Calculated properties

compound; symmetry; case; method; calculated band gap [eV]; expt.
Sn2SeTe; Pmm2; -; SCAN; 0.00; -
CdMg2Se2Te; Cmc21; ε_[100] = -1%, uniaxial; DFT (PBEsol); 1.75; -
SrZrO3; P63/mmc; -; HSE06 hybrid DFT; 4.95; -
Zn2PtNiSr; Cmcm; -; HSE06 hybrid DFT; 0.00; -
2H-SiC; -; under biaxial strain of +1.5% in the (11-20) plane; HSE06 hybrid DFT; 3.08; unstrained SiC (2H, P63mc): band gap = 3.2 eV
Sr3Ti2ZrO9; P-3m1; -; HSE03; 3.45; -
SnIn5; Cmmm; -; SOGGA; 0.00; -
P2Te; P21/m; on the lattice of P2Se; r2SCAN+D3(BJ); 0.00; -
fluorite-type CoSi2; Fm-3m; +6.75% shear strain between [110] and [001]; r2SCAN+rVV10; 0.00; -
Sn4AuCo; P4/mmm; -; HSE06 hybrid DFT; 0.00; -
Rh2NiGe; P4/mmm; -; DFT (PBEsol); 0.00; -
Zn2MgS3; Immm; -; HSE06 hybrid DFT; 1.45; -
B4PAsSb2; R3m; +1% uniaxial strain along [11-20]; v2-sregTM; 0.43; -
Mg2SSe; I-42d; -; DD-PBE0; 4.62; -
TeO2; Fdd2; +1% uniaxial strain along [010]; HSE06 hybrid DFT; 4.47; unstrained TeO2 (P41212): band gap = 3.58 eV (powder, 295 K, diffuse reflectance)
MgCa3O4; Cmmm; under uniaxial strain of +1.6% in the [001] direction, other dimensions fixed; DFT-LDA; 3.76; -
In3Ga2P2Sb3; R3m; -; DFT (PBEsol); 0.00; -
PbCdMgSiPAs3; P1; -; HSE06 hybrid DFT; 0.94; -
3R-MoS2; R3m; strained +2.4% in shear between [1-100] and [0001]; DFT-LDA; 0.71; -
Bi2NbTa; Pmm2; under biaxial strain of +1% in the (010) plane; HISS; 0.00; -
Mn2AlIn; P4/mmm; -; HSE06 hybrid DFT; 0.00; -
Lu2CaO4; Fd-3m; -; TASK; 5.86; -
AlIn2P2As; I-4m2; under 1 GPa pressure; DD-RSH-CAM; 1.69; -
Hf2CN4; P-3m1; -; HSE06 hybrid DFT; 3.53; -
CaAu3B; P-6m2; -; r2SCAN meta-GGA; 0.00; -
In3AlNP3; Cm; -; optB86b-vdW; 0.00; -
MoYRa2O6; Fm-3m; (001) plane strained biaxially by +1.5%, remaining dimensions unchanged; HSE06 hybrid DFT; 0.00; -
TiAg3NaS4; P-43m; -; M08-SO; 4.44; -
Sn2Ru2LaY; P4mm; -; optB88-vdW; 0.00; -
Na4InI5; Immm; -; DFT (PBEsol); 2.21; -
Ba4P2O; Cmce; -; optB88-vdW; 1.23; -
KSr2O6I; R-3; +0.75% biaxial strain in the (11-20) plane; DD-RSH-CAM; 7.04; -